DFT results

As measured, unstrained AgAlSe2 (I-42d) has a band gap of 2.55 eV. With DFT (r2SCAN), we obtain for AgAlSe2 (P3m1) (+1.5% uniaxial strain along [1-100], other dimensions held) a calculated direct gap Eg,dir of 1.549 eV.
With r2SCAN+rVV10, we obtain for rhombohedral InGa4P3As2 (R3m) (+1% uniaxial deformation along [11-20]) a calculated direct gap Eg,dir of 1.125 eV.
In experiments on unstrained SnS (orthorhombic, Pnma), the smallest direct gap is 1.3 eV (bulk). With rev-vdW-DF2, we obtain for orthorhombic SnS (Cmc2_1) (-4.5% (001) biaxial strain, out-of-plane dimension fixed) a calculated direct gap Eg,dir of 0.699 eV.
Calculations on tetragonal MgCaGe2P4 (I-4) with hybrid DFT (HSE06) yield a calculated direct gap Eg,dir of 1.631 eV.
With HSE03, we obtain for trigonal Cd2Zn2SeTe3 (P3m1) a calculated direct gap Eg,dir of 0.882 eV.
Calculations on rhombohedral LiAlS2 (R-3m) with hybrid DFT (HSE06) yield a calculated direct gap Eg,dir of 4.088 eV.
With rVV10, we obtain for TiPtS4 (P-3m1) (on the lattice of TiPtSe4) a calculated direct gap Eg,dir of 0.265 eV.
Calculations on orthorhombic Ba4AlGa3O10 (Fmm2) with DD-RSH-CAM yield a calculated direct gap Eg,dir of 4.042 eV.
In experiments on Mg2SiO4 (forsterite, Pnma), the band gap is 8.7 eV (300 K, normal-incidence specular reflectance). With DFT (PBEsol), we obtain for orthorhombic Mg2SiO4 (Fddd) a calculated direct gap Eg,dir of 4.256 eV.
With rSCAN, we obtain for TiIrP (F-43m) (at 2 GPa) a calculated direct gap Eg,dir of 1.963 eV.
With SCAN0, we obtain for orthorhombic Na2ZnSiS2Se2 (Fmm2) ((010) plane strained biaxially by +2.4%) a calculated direct gap Eg,dir of 3.434 eV.
Calculations on Ba2CaS3 (Immm) with HSEsol yield a calculated direct gap Eg,dir of 3.146 eV.